Calculated properties

| Compound | Symmetry | observed | Method | Remark | Formation energy from the elements [eV per atom] |
|---|---|---|---|---|---|
| MgSe3Zn2 | P63mc, No. 186 | - | BLYP+SOC | doubtful: it includes the strain energy of another functional's geometry | -0.96 |
| Au3Nb | Pmmn, No. 59 | - | PET-OMat-S (machine-learned potential) | - | -0.08 |
| Br6SrTh | C2/m, No. 12 | - | optB86b-vdW | doubtful: it includes the strain energy of another functional's geometry | -2.16 |
| TaOsP | P-62m | - | PET-MAD-S 1.6 (machine-learned potential) | - | -0.58 |
| SnSiO3 | R-3 | - | DFT-LDA | doubtful: it includes the strain energy of another functional's geometry | -2.46 |
| Cu3Li | Pmm2, No. 25 | - | r²SCAN | - | 0.00 |
| GeHfTa | Ima2, No. 46 | - | MACE-MPA-0 (machine-learned potential) | - | -0.47 |
| HfMg3Sc6Ti2 | Cmmm, No. 65 | - | GGA-PBEsol | doubtful: it relaxed to a cell whose proportions differ from the given one's by over 8% | 0.00 |
| ordered Ga0.5Al0.5BSb2 | Amm2, No. 38 | - | rSCAN | doubtful: it includes the strain energy of another functional's geometry | 0.20 |
| YAu4In | Cmmm | - | r²SCAN | - | -0.57 |
| SSe5W2Zr | Cm, No. 8 | - | r2SCAN+rVV10 | - | -0.83 |
| PbNb2O6 | C2/m | - | TM | doubtful: it includes the strain energy of another functional's geometry | -2.43 |
| ordered K0.75Rb0.25SrBi | I4mm, No. 107 | - | GGA-PBEsol | - | -0.67 |
| AuPt | P4/nmm, No. 129 | - | optB88-vdW | - | 0.03 |
| FrInS2 | C2/c, No. 15 | - | r²SCAN | - | -1.13 |
| TlCu3O2 | P-3m1 | - | LAK | doubtful: it includes the strain energy of another functional's geometry | -0.67 |
| Ag3In3Ti2Zn3Zr | Cmm2, No. 35 | - | r²SCAN | - | -0.16 |
| GaRhS | Pmn21, No. 31 | - | GAM | - | -0.27 |
| ScSiSe3 | R-3 | - | DFT-LDA | - | -1.08 |
| B2GaLuO6 | R-3, No. 148 | - | r²SCAN | - | -2.86 |
| AsB3InN3 | P3m1, No. 156 | - | HSE | doubtful: it relaxed to a cell whose proportions differ from the given one's by over 8% | 0.03 |
| HfPdCuSi2 | I-4m2 | - | PET-OMat-S (machine-learned potential) | - | -0.58 |
| ScSnY | P4/nmm, No. 129 | - | SCAN | - | -0.78 |
| Hf2Pt6Sr3Ti | Cmmm, No. 65 | - | HSE | - | -0.96 |
| CaCu2Si | R-3m, No. 166 | - | optB88-vdW | - | -0.30 |
| Co2P2Rb | I4/mmm, No. 139 | - | BLYP | - | -0.59 |
| Ga3P4Sb | P3m1, No. 156 | - | r²SCAN | - | -0.20 |
| Ca2Ni3Si6Sr | C2/m, No. 12 | - | MACE-MPA-0 (machine-learned potential) | - | -0.57 |
| AuC4CuRb2 | Pmmm, No. 47 | - | MS1 | - | 0.21 |
| NbPt6Sn | P4/mmm, No. 123 | - | optB88-vdW | - | -0.48 |
| Pb3ZnSe4 | Amm2 | - | vdW-DF2 | - | -0.57 |
| Zr2Ga | P63/mmc | Zr2Ga (I4/mcm): formation enthalpy = -160.2 kJ/mol (powder, high-temperature direct synthesis calorimetry) | GAM | - | -0.50 |